Computed values

| crystal | symmetry | case | measured | theory | result |
|---|---|---|---|---|---|
| BN | P-6m2 | two-dimensional crystal, thickness of 2 layers | BN (hexagonal (layered), P63/mmc): smallest direct gap = 6.42 eV (film, 300 K, photocurrent excitation spectroscopy) | revPBE | computed smallest direct gap 4.571 eV |
| CrI₃ | P3₁12 | two-dimensional crystal, 1 ML | - | LDA | largest atomic spin magnetic moment 3.363 μB |
| Sn₄As₃P | Pm-3m | Sb_{As} defect, 1 in every 12 substituted | - | PBEsol | lattice constant a 5.699 Å; average distance from the impurity site to the 6 nearest atoms 2.932 Å; per-atom volume change ΔV/V_0 1.407 % |
| ZnP₂ | P4₁2₁2 | - | formation enthalpy = -101.7 kJ/mol (tetragonal, 298 K) | PBEsol | heat of formation -0.2 eV atom⁻¹ |
| TlAlBr₄ | C2/m | two-dimensional crystal, thickness of 2 layers | - | vdW-DF-cx | ionization energy 6.5 eV |
| GaAlN2 | Pmc21 | (010) surface, 5.4 Å film | - | PBEsol | ionization energy 5.9 eV |
| orthorhombic tridymite (SiO2) | C2221 | (110) surface, 13.1 Å film | SiO2 (amorphous): ionisation energy = 9.4 eV | WC | ionization energy 6.2 eV |
| (1 1 0)-oriented ZrGeTe₄ surface | Cmc2₁ | 11.6-Å-thick slab | ZrGeTe4 (Cmc21): optical gap = 0.5 eV (roughly, an indirect gap, at room temperature, from a Tauc plot, on bulk flakes) | PBE0@PBE | computed E_gap 1.6 eV |
| YAl₄N₅ | C2/m | - | - | r²SCAN | computed E_gap 2.3 eV |
| LaAu | Cmcm | Vac_{La}[0] defect, in-plane strain: -0.5% biaxial, plane: (001), cell size: 24 atoms, μ_La at the La-rich limit | - | PET-OMat-S (machine-learned potential) | E_form 2.2 eV |
| (0 0 1)-oriented MoPt₂ surface | Immm | 16.5-Å-thick slab | - | MEAM (force field) | surface energy 2.7 J/m2 |
| (0 1 0)-oriented TiSi2-type TiGe₂ surface | - | 6.4-Å-thick slab | - | r²SCAN | vacuum work function 4.7 eV |
| GeSi₂O₆ | C2 | Cuᵢ[0] defect, supercell of 36 atoms | - | r2SCAN+rVV10 | M_tot per cell 1 μB; largest atomic spin magnetic moment 0.258 μB |
| WSeTe | P6₃mc | two-dimensional crystal, thickness of 4 layers | - | r2SCAN+D3(BJ) | cleaving energy 0.6 J/m2 |
| Cd₅STe₄ | R3m | - | - | PET-OMAD-S (machine-learned potential) | volume 32 Å³ per atom |
| (11-20)-oriented Rb₂PtC₂ surface | P-3m1 | 5.5-Å-thick slab | - | PBE | ionization energy 1.2 eV |
| (1 0 0)-oriented SnCO₄ surface | I-4 | 9.7-Å-thick slab | - | HSE06@PBE | ionization energy 9.7 eV |
| SnCuO₂ | P4mm | - | - | PBE+D3(BJ) | density of states within about 0.2 eV of the Fermi energy 0.434 states/eV per atom; mean Fermi speed 3.304 10⁵ m/s |
| Ga5AlP3As3 | Pm | Si substituting for As (site 2 of 3), 1 in 6 | - | r²SCAN | substitutional energy 1.9 eV |
| PbGeS₃ | P2₁/c | two-dimensional crystal, thickness of 2 layers | - | rev-vdW-DF2 | ionization energy 6.1 eV |
| SnSi₂O₆ | C2 | - | - | r2SCAN+D3(BJ) | computed E_gap 4.1 eV |
| LaSbTe | P4/nmm | Teᵢ[0] defect, supercell of 24 atoms | - | r²SCAN | largest atomic shift in the host crystal 0.674 Å |
| (1 0 0)-oriented t-ZrO₂ surface | - | 16.3-Å-thick slab | ZrO2 (tetragonal, P42/nmc): mean surface energy = 0.9 J/m² (nanostructure, surface enthalpy, nanocrystalline samples, area from XRD crystallite size, oxide melt solution calorimetry) | PBE | surface energy 1.1 J/m2 |
| (1 0 0)-oriented CsCNO surface | Pnma | 3.9-Å-thick slab | - | PBE | electron affinity (EA) 0.5 eV |